tetragonal Be4B (space group P4/nmm) by r²SCAN -> volume 7.8 Å³/atom [experiment: volume = 8.00 Å³/atom (diffraction)]
triclinic NaAg2SbCl8 (space group P-1) by r²SCAN+rVV10 -> volume 24.9 Å³/atom
monoclinic Rb2TiTeSeS (space group C2/m) by r²SCAN+rVV10 -> volume 35.2 Å³/atom
orthorhombic Zr3GeC (space group Cmcm) by r²SCAN -> volume 17.5 Å³/atom